DFT results

formula; space group; functional; calculated band gap [eV]; observed
Bi2Br7K; P-1; HSEsol; 3.7; -
KPt2Se3; R-3m; HSE06 hybrid DFT; 1.6; -
MnTaF7; Imma; r²SCAN+U; 3.2; -
P2Se6Sn2; P2_1/c; HSE06 hybrid DFT; 1.9; band gap = 1.73 eV (single crystal)
Br6PbPd; R-3; r²SCAN+rVV10; 0.7; -
Br3CdRb; P4/mbm; HSE06 hybrid DFT; 2.5; -
F2OTi; R-3; DFT (PBEsol); 3.1; F2OTi (cubic, Pm-3m): band gap = 2.97 eV (powder, UV-Vis diffuse reflectance)
BaBeO6Si2; P2_1/c; r2SCAN meta-GGA; 5.5; -
Cs2HfO3; Cmcm; DD-r²SCANH with spin-orbit coupling; 7.0; -
CdS2O7; P21/c; DD-r²SCANH with spin-orbit coupling; 9.0; -
AuCsK2O2; Pnnm; HSE06 hybrid DFT; 3.0; -
YPt2Ga3; Cmmm; r2SCAN meta-GGA; 0.0; -
Ba2N2OsPt; P-3m1; r²SCAN+rVV10; 1.2; -
AlCsF6Mg; Imma; HSE06 hybrid DFT; 9.3; -
Si; P4_32_12; HSE06 hybrid DFT; 1.7; Si (Fd-3m): band gap = 1.11 eV (300 K)
F6ScTl3; Fm-3m; r²SCAN0; 5.0; -